Cu3NbS4 (P-43m): calculated and measured properties

Lattice thermal conductivity at 300 K. Experiment gives 2.71 W/(m K) (thermal conductivity, polycrystal, 323 K, laser flash). Calculations give 3.67 W/(m K) with Boltzmann equation in PET-MAD, on a structure that the potential relaxed and DFT didn't, by the Boltzmann equation in a learned potential.